DFT results

crystal & symmetry & functional & result & observed \\
\hline
Li2PbGeS4 & I-42m & rev-vdW-DF2 & average volume per atom 20.8 Å³/atom & - \\
B1 lanthanum monotelluride & - & vdW-DF2 & average volume per atom 37.4 Å³/atom & volume 33.32 Å³/atom (diffraction) \\
Cu3Ba2O4Cl2 & I4/mmm & B3LYP & lattice constant a 5.553 Å; c-axis lattice parameter 14.593 Å & a = 5.514, c = 13.824 Å (polycrystal, 298 K, XRD Rietveld refinement) \\
Ru4EuSb12 & Im-3 & RPBE & longitudinal elastic wave velocity 4.26 km s⁻¹; transverse acoustic velocity 2.33 km s⁻¹; Debye temperature θD 263 K & Debye temperature 262 K (filled skutterudite, single crystal, calorimetric, fitted together with an Einstein mode) \\